First-principles data

Q: What does PBEsol give for kesterite copper zinc germanium sulfide (space group I-4)?
A: The threshold energy for strong absorption (10 per micrometer) is 1.608 eV, the R at 589 nm is 27.42 %, the index of refraction at 589 nm is 2.821, the extinction coefficient k at 589 nm is 0.973, the index of refraction at 193 nm is 2.536 and the extinction coefficient k at 193 nm is 2.177.
As measured, it has a refractive index of 2.65 (at 886 nm, variable-angle spectroscopic ellipsometry).

Task: estimate the r²SCAN result for ordered Ba0.5Sr0.5 (space group I4_1/amd).
Answer: a-axis length 9.866 Å, cell length c 9.838 Å, density 3.121 g/cm³, average nearest-neighbor distance 4.268 Å and minimum interatomic distance 4.268 Å